chalcopyrite CuGaSe2 (I-42d), at 4 GPa; PBEsol; average volume per atom 20.5 Å^3/atom; vs experiment: CuGaSe2 (I-42d) at ambient pressure: volume = 21.76 Å³/atom (293 K, diffraction)
ordered SrHf$_{0.5}$Zr$_{0.5}$O$_3$ (P4/mmm), pressurized to 10 GPa; PBE; average volume per atom 13.6 Å^3/atom
calcite-type AlBO$_3$, (0001) biaxial strain, ε = -3%; PBEsol; average volume per atom 7.6 Å^3/atom; vs experiment: unstrained AlBO3 (R-3c): volume = 7.91 Å³/atom (diffraction)
LuScTi$_2$O$_7$ (lutetium scandium titanium oxide) (C2/m); PBEsol; average volume per atom 13.5 Å^3/atom
Na$_5$H$_7$Se$_4$O$_{18}$ (P$\bar{1}$), (010) biaxial strain, ε = +1.2%; PET-OMat-S+D3(BJ) (machine-learned potential); average volume per atom 12.1 Å^3/atom; vs experiment: unstrained Na5H7Se4O18 (P-1): volume = 11.94 Å³/atom (diffraction)
trigonal Se, uniaxially strained by -2.25% along [11$\bar{2}$0]; LDA (remark: doubtful: it relaxed to a cell whose proportions differ from the given one's by over 8%); average volume per atom 23.3 Å^3/atom; vs experiment: unstrained Se (P3121): volume = 26.10 Å³/atom (diffraction)
WMo2C3 (P-6m2), at 9 GPa; PET-OMAD-S (machine-learned potential); average volume per atom 10.0 Å^3/atom
KNaFeF$_5$ (potassium sodium iron fluoride) (C2/m); PBE+U; average volume per atom 14.8 Å^3/atom
MnFe$_6$Pt intermetallic (P4/mmm), uniaxially strained by +1% along [110]; PET-OMat-S (machine-learned potential); average volume per atom 12.3 Å^3/atom
Ge$_2$Sb$_2$Te$_5$ (Cm), (001) biaxial strain, ε = +1%; SevenNet-l3i5 (machine-learned potential); average volume per atom 32.7 Å^3/atom
CoCuAl intermetallic (Pmmm); r2SCAN (remark: doubtful); average volume per atom 14.6 Å^3/atom
ordered YTa$_{0.5}$Nb$_{0.5}$O$_4$ (P$\bar{4}$m2); PBEsol; average volume per atom 14.6 Å^3/atom